Our DFT code (PBEsol) gives ZrO2: monoclinic ZrO2 with 2 O, 1 Si and 1 H added, and 1 Zr removed, in charge state −1, structure 4a6c71 a ΔE vs. initial structure of -0.29 eV.
r2SCAN meta-GGA predicts that osmium nitride (OsN2) (Pnnm) has a formation energy from the elements of 0.45 eV/atom.
r2SCAN meta-GGA gives holmium nickel antimonide (HoNi4Sb2) (P4_2/mnm) a mean atomic volume of 15.9 Å3/atom.
vdW-DF3-opt2 gives BaGeO3 (R-3) a formation energy from the elements of -2.27 eV/atom.
r2SCAN meta-GGA predicts that Y4Co2Ni2Sn intermetallic (Immm) has a mean atomic volume of 20.6 Å3/atom.
As measured, UAl4 (Imma) has a formation enthalpy of -29.8 kcal/mol (298 K, adiabatic calorimetry). r2SCAN meta-GGA predicts that UAl4 intermetallic (I4/mmm) (non-spin-polarized) has a formation energy from the elements of 0.07 eV/atom.
r2SCAN meta-GGA predicts that PtPb3 (R-3) has a mean atomic volume of 27.8 Å3/atom.
VASP (PBEsol) predicts that zinc-doped GaAs with a dopant concentration of 10^18.5 cm⁻³, annealed at 500 °C after growth at 700 °C, an anion share of 0.2 and a hydrogen partial pressure of 10^−2 bar has a log10 of the hole concentration in cm⁻³ of 18.50, a thermal ionisation energy of the acceptor of 0.0212 eV and a chemical-potential supersaturation of -0.616 eV.
Our DFT code (rVV10) predicts that zeolitic AlPO4 (IZA code LAU) under 1 bar at 270 K (krypton as the only adsorbate) has a diffusion barrier of 4.16 RT and a base-10 logarithm of the Henry's law coefficient in mmol/g/bar of 1.78.
Experimentally, BaCO3 (Pnma) has a density of 4.3 g/cm³ (288 K). r2SCAN meta-GGA gives calcite-type BaCO3 a calculated density of 3.84 g/cc, an energy relative to competing phases of 75 meV atom⁻¹ and an E_coh of 6.01 eV/atom.
r2SCAN meta-GGA gives spinel CuRh2S4 a shear modulus of 36 GPa and a modulus of elasticity in tension of 99 GPa.
DFT-LDA gives lanthanum iridium antimonide (LaIrSb) (Pnma) (compare: mixture) a V_0 (LDA) of 22.17 Å3/atom and a formation energy in the local density approximation of -0.879 eV/atom.
Our DFT code (PBE, five facets) predicts that Al3Sc (L12) at Sc richness 0.56 has a fractional area of exposed {100} planes of 28.3 %, a fraction of the surface made up of the dominant crystal faces of 51.4 %, an average work function of 4.05 eV and a mean surface stress of 1.28 N/m.
r2SCAN meta-GGA predicts that the (111) surface plane of LiYPd2 intermetallic (Fm-3m) has a γ_surf of 1.10 J/m².
VASP (HSE06 on PBE+U geometries) predicts that Sr in 700 nm of Ga13In23N36, doped to 1e17 cm⁻³ has a defect level above the VBM of 0.7732 eV, a common logarithm of the Shockley–Read–Hall recombination lifetime of -9.57 s, an open-circuit voltage of 0.773 V and a decimal logarithm of the dark-current density J_d of -8.30 A/cm².
VASP (PBEsol with hybrid band edges) gives Cu2O with Li impurities at 10^19.6 cm⁻³, grown at 600 °C under conditions corresponding to 0.65 on a scale from anion-poor (0) to anion-rich (1) a thermal ionisation energy of the acceptor of 0.145 eV, a log₁₀ solid solubility (cm⁻³) of 20.43 and a chemical-potential supersaturation of -0.144 eV.
PBE with harmonic solubility and trapping gives H in Pd with 10 ppm vacancies at 125 °C a log10 of the effective Sieverts' constant in mol m⁻³ Pa^−0.5 of 2.05.
PET-MAD predicts that the (001) surface plane of N2Sb3Th2Zn3 (Imm2) has an energy of the NH3 dissociation transition state, optimised and evaluated with a machine-learned interatomic potential of 1.14 eV, a non-dissociative NH3 adsorption energy for structures optimised and evaluated with a machine-learning interatomic potential of -0.91 eV and an E_ads(dissociated NH3, adjacent fragments, MLIP//MLIP) of 0.18 eV.
Our DFT code (r2SCAN) predicts that BAs, doped with 10^19.34 cm⁻³ Be, grown at 900 °C with anion share 1 has a log10 of the hole concentration in cm⁻³ of 19.34, a thermal ionisation energy of the acceptor of 0.0464 eV, a log₁₀ solid solubility (cm⁻³) of 19.52 and a chemical-potential supersaturation of -0.0882 eV.
Experiment gives PSc (Fm-3m) a formation enthalpy of -343 kJ/mol (298 K, Knudsen effusion at 1767-2209 K). r2SCAN+rVV10 gives rock salt PSc a formation energy from the elements of -1.71 eV/atom.
r2SCAN meta-GGA predicts that strontium nickel niobium oxide (Sr2NiNbO6) (R-3) has a formation energy from the elements of -2.68 eV/atom.
r2SCAN meta-GGA predicts that barium lutetium copper oxide (Ba2LuCu3O6) (P4/mmm) has a total magnetic moment per atom of 0.00 μB per atom.
r2SCAN+rVV10 predicts that PbFCl-type CaBrF (P4/nmm) has a formation energy from the elements of -3.33 eV/atom.
DFT (PBE) predicts that the (010) surface plane of mercury gold telluride (Hg4AuTe5) (Imm2) has a γ_surf of 0.13 J/m².
DFT (PBE) gives the (111) surface plane of BaLaIr4 intermetallic (F-43m) (alternative slab cut) a γ_surf of 1.17 J/m².
r2SCAN+rVV10 gives the (001) surface plane of lead titanium tin oxide (PbTi2SnO6) (P-1) a γ_surf of 0.45 J/m².
PET-MAD, on a structure that it relaxed and DFT didn't predicts that the (0001) surface plane of PdHg2 intermetallic (P-3m1) has a H adsorption energy from a machine-learned potential (structure relaxed with the same potential) of 0.10 eV.
DFT (PBEsol) gives ⅔ CH3 + ⅓ I on Si(111) at +1.5% strain an E_graft of -0.0288 eV per site.
r2SCAN+rVV10 predicts that Ti2Ni2SnSb (R3m) has a formation energy from the elements of -0.59 eV/atom.
r2SCAN meta-GGA predicts that potassium strontium bismuth oxide (KSrBi2O6) (Pmn2_1) has a total magnetic moment per atom of 0.00 μB per atom.
HSE06 hybrid DFT predicts that beta-Zn2P2O7 (C2/m) has a computed band gap E_g of 5.94 eV.
r2SCAN meta-GGA gives Ni2OsIr2Pt intermetallic (P4/mmm) a mean atomic volume of 13.2 Å3/atom.